Computed values

1. cubic tantalum nitride: BEEF-vdW a 4.421 Å [lab value: a = 4.323 Å (cubic, combustion-synthesized powder)]
2. chalcopyrite copper gallium telluride: DFT-HSE06 a 6.064 Å, length of lattice vector c 12.032 Å [lab value: a = 6.013, c = 11.93 Å (chalcopyrite, 298 K)]
3. rubidium graphite (space group Fddd): AM05 a 4.962 Å, lattice constant b 8.595 Å, length of lattice vector c 22.424 Å [lab value: a = 4.926, b = 8.532, c = 22.471 Å (X-ray diffraction, on the paper's own axes)]
4. GdSi (space group Pnma): DFT-r2SCAN a 7.971 Å, lattice constant b 3.886 Å, length of lattice vector c 5.776 Å [lab value: a = 7.973, b = 3.858, c = 5.753 Å (diffraction, on the paper's own axes)]
5. wurtzite-stannite Cu2CdGeS4 (space group Pmn21): PBE+D3 a 7.665 Å, lattice constant b 6.509 Å, length of lattice vector c 6.278 Å [lab value: a = 7.702, b = 6.549, c = 6.293 Å (orthorhombic wurtzite-like, diffraction, on the paper's own axes)]
6. LaIn3 (space group Pm-3m): revPBE+D3 a 4.707 Å [lab value: a = 4.732 Å]
7. D024 ZrPd₃: DFT-r2SCAN a 5.653 Å, length of lattice vector c 9.293 Å [lab value: a = 5.612, c = 9.235 Å]
8. HgIn2Te4 (space group I-42m): HSEsol a 6.170 Å, length of lattice vector c 12.587 Å [lab value: a = 6.186, c = 12.37 Å (defect stannite)]